rhombohedral YSI (R$\bar{3}$m); rev-vdW-DF2 (remark: without LO-TO splitting); maximum zone-center phonon frequency (no LO-TO splitting): 289 cm-1
cubic RuCuAl$_{6}$ intermetallic (Fm$\bar{3}$m); DFT (PBEsol) (remark: without LO-TO splitting); maximum zone-center phonon frequency (no LO-TO splitting): 392 cm-1
spinel ZnGa$_{2}$O$_{4}$ (Fd$\bar{3}$m), ε_[111] = -0.5%, uniaxial; DFT (PBEsol) (remark: without LO-TO splitting); maximum zone-center phonon frequency (no LO-TO splitting): 685 cm-1 [experimental value: unstrained ZnGa2O4 (Fd-3m): highest zone-centre phonon 714 cm⁻¹ (Raman)]
monoclinic InGa$_{3}$NAs$_{3}$ (Pm); DFT (PBEsol) (remark: without LO-TO splitting); maximum zone-center phonon frequency (no LO-TO splitting): 536 cm-1
rhombohedral ordered ZnSe$_{0.5}$Te$_{0.5}$ (R$\bar{3}$m); DFT (PBEsol) (remark: without LO-TO splitting); maximum zone-center phonon frequency (no LO-TO splitting): 164 cm-1
tetragonal Sc$_{2}$RuNi intermetallic (P4/mmm); vdW-DF3-opt1 (remark: without LO-TO splitting); maximum zone-center phonon frequency (no LO-TO splitting): 322 cm-1
trigonal strontium calcium selenide (Sr$_{2}$CaSe$_{3}$) (P$\bar{3}$m1); PET-OMAD-S (machine-learned potential) (remark: without LO-TO splitting); maximum zone-center phonon frequency (no LO-TO splitting): 227 cm-1
Ga4TeS3 (P3m1); vdW-DF2 (remark: without LO-TO splitting); maximum zone-center phonon frequency (no LO-TO splitting): 297 cm-1
orthorhombic ordered Al$_{0.5}$In$_{0.5}$P$_{0.25}$As$_{0.25}$Sb$_{0.5}$ (Fmm2); DFT (PBEsol) (remark: without LO-TO splitting); maximum zone-center phonon frequency (no LO-TO splitting): 363 cm-1
tetragonal Au$_{2}$AgGa intermetallic (I4/mmm); WC (remark: without LO-TO splitting); maximum zone-center phonon frequency (no LO-TO splitting): 173 cm-1
tetragonal CCl$_{4}$ (I$\bar{4}$2m); rVV10 (remark: without LO-TO splitting); maximum zone-center phonon frequency (no LO-TO splitting): 663 cm-1
trigonal Ge$_{2}$SiC (P3m1); DFT (r2SCAN) (remark: without LO-TO splitting); maximum zone-center phonon frequency (no LO-TO splitting): 744 cm-1
AgZn2GaSe4 (I-42m), +2.4% uniaxial strain along [110], other dimensions held; Hartree-Fock (remark: without LO-TO splitting); maximum zone-center phonon frequency (no LO-TO splitting): 245 cm-1
Ru3Ga (Fm-3m); DFT (PBEsol) (remark: without LO-TO splitting); maximum zone-center phonon frequency (no LO-TO splitting): 213 cm-1
trigonal thallium sulfide (Tl$_{2}$S) (P$\bar{3}$m1), constrained to the Tl$_{2}$Se lattice; DFT (r2SCAN) (remark: without LO-TO splitting); maximum zone-center phonon frequency (no LO-TO splitting): 156 cm-1
rhombohedral francium osmium fluoride (FrOsF$_{6}$) (R$\bar{3}$m), +2% equibiaxial strain in (10$\bar{1}$0), other strain components zero; DFT (r2SCAN) (remark: without LO-TO splitting); maximum zone-center phonon frequency (no LO-TO splitting): 673 cm-1
orthorhombic WOF$_{3}$ (Cmcm), biaxial ε$_{∥}$ = +0.8%, (100) plane; r2SCAN+rVV10 (remark: without LO-TO splitting); maximum zone-center phonon frequency (no LO-TO splitting): 844 cm-1
PbCd2STe2 (P3m1); PBEsol+SOC (remark: without LO-TO splitting); maximum zone-center phonon frequency (no LO-TO splitting): 236 cm-1
tetragonal indium aluminum phosphide (InAl$_{2}$P$_{3}$) (I$\bar{4}$m2), pressurized to 2 GPa; DFT (PBEsol) (remark: without LO-TO splitting); maximum zone-center phonon frequency (no LO-TO splitting): 438 cm-1
rhombohedral cesium rubidium tin oxide (CsRbSn$_{2}$O$_{3}$) (R$\bar{3}$m), biaxial ε$_{∥}$ = -2.4%, (10$\bar{1}$0) plane; DFT (LDA) (remark: without LO-TO splitting); maximum zone-center phonon frequency (no LO-TO splitting): 687 cm-1
T2-MgAl$_{2}$C$_{2}$ (P$\bar{3}$m1); PET-OMAD-S (machine-learned potential) (remark: without LO-TO splitting); maximum zone-center phonon frequency (no LO-TO splitting): 642 cm-1
monoclinic ordered Sn$_{0.75}$Ge$_{0.25}$Se (Cm), pressurized to 0.5 GPa; DFT (PBEsol) (remark: without LO-TO splitting); maximum zone-center phonon frequency (no LO-TO splitting): 226 cm-1
tetragonal nickel phosphide (Ni$_{2}$P) (I4/mcm), pressurized to 8 GPa; DFT (PBEsol) (remark: without LO-TO splitting); maximum zone-center phonon frequency (no LO-TO splitting): 451 cm-1
monoclinic ordered Sc$_{0.375}$In$_{0.375}$Ga$_{0.25}$N (P2/m); DFT (PBEsol) (remark: without LO-TO splitting); maximum zone-center phonon frequency (no LO-TO splitting): 627 cm-1
Sc2InGaN4 (P2/m); DFT (r2SCAN) (remark: without LO-TO splitting); maximum zone-center phonon frequency (no LO-TO splitting): 667 cm-1
monoclinic cesium potassium cobalt selenide (Cs$_{2}$KCo$_{3}$Se$_{6}$) (C2/m), biaxial ε$_{∥}$ = -1.2%, (100) plane; DFT (PBEsol) (remark: without LO-TO splitting); maximum zone-center phonon frequency (no LO-TO splitting): 271 cm-1
zinc-blende HgS, +3% equibiaxial strain in (001), other strain components zero; DFT (r2SCAN) (remark: without LO-TO splitting); maximum zone-center phonon frequency (no LO-TO splitting): 135 cm-1 [experimental value: HgS (F-43m): highest zone-centre phonon 177 cm⁻¹ (film, optical spectra)]
tetragonal barium copper phosphide (BaCuP) (I4$_{1}$md); DFT (r2SCAN) (remark: without LO-TO splitting); maximum zone-center phonon frequency (no LO-TO splitting): 287 cm-1
BaAuIn (P-6m2), on the lattice of BaPdIn; DFT (r2SCAN) (remark: without LO-TO splitting); maximum zone-center phonon frequency (no LO-TO splitting): 159 cm-1
hexagonal Mg$_{4}$IrAgSn$_{2}$ intermetallic (P$\bar{6}$m2); PET-OMAD-S (machine-learned potential) (remark: without LO-TO splitting); maximum zone-center phonon frequency (no LO-TO splitting): 297 cm-1
FeNi2HgN (P4/mmm), on the lattice of FeNi2ZnN; DFT (PBEsol) (remark: without LO-TO splitting); maximum zone-center phonon frequency (no LO-TO splitting): 664 cm-1
TiNi5 (Cmmm); EAM (force field) (remark: without LO-TO splitting); maximum zone-center phonon frequency (no LO-TO splitting): 342 cm-1